DFT results

MACE-MPA-0 (machine-learned potential) gives FeCo3 (P4/mmm) (remark: doubtful: it relaxed to a cell whose proportions differ from the given one's by over 8%) a V/N of 11.4 Å³ per atom. GFN1-xTB (tight binding) predicts that Ge15Si (Pm) (-4.5% uniaxial strain parallel to [010]) has a V/N of 23.7 Å³ per atom. GGA-PBE predicts that Mg2SbI (P-6m2) (at p = 0.5 GPa) has a V/N of 29.4 Å³ per atom. r2SCAN meta-GGA gives Cd2Zn2Se3Te (Cm) (biaxially strained by -3% in the (001) plane) a V/N of 26.3 Å³ per atom. GGA-PBE predicts that HfTaReZn (F-43m) has a V/N of 17.1 Å³ per atom. rev-vdW-DF2 gives CdI2-type FeBr2 (P-3m1) a V/N of 24.2 Å³ per atom. Experimentally, it has a volume of 25.63 Å³/atom (293 K, diffraction). r2SCAN+D3(BJ)-ATM gives AlGaSb2 (P3m1) a V/N of 28.8 Å³ per atom. rSCAN gives WVSb2 (P-6m2) a V/N of 19.4 Å³ per atom. GGA-PBEsol predicts that InGaSe3 (R32) has a V/N of 23.4 Å³ per atom. GGA-PBEsol gives PbSn4Te5 (I4/mmm) (+3% uniaxial strain parallel to [100]) a V/N of 32.0 Å³ per atom. EAM (force field) predicts that Ni2Al (P-3m1) (+1.5% uniaxial strain along [11-20]) has a V/N of 10.9 Å³ per atom. GGA-PBEsol gives Cu3GaN (Pm-3m) a V/N of 12.0 Å³ per atom. r2SCAN meta-GGA predicts that wurtzite BeSe (P63mc) (+3% biaxial strain in the (0001) plane) has a V/N of 18.2 Å³ per atom. GGA-PBEsol gives normal spinel Mg2TiO4 (Fd-3m) a V/N of 10.5 Å³ per atom. PET-OMat-S (machine-learned potential) predicts that rock-salt TaC (biaxially strained by -3% in the (001) plane) has a V/N of 10.7 Å³ per atom. Experiment gives unstrained TaC (Fm-3m) a volume of 11.04 Å³/atom (diffraction). GGA-PBE gives Mg2TiB6 (Cmmm) a V/N of 9.2 Å³ per atom.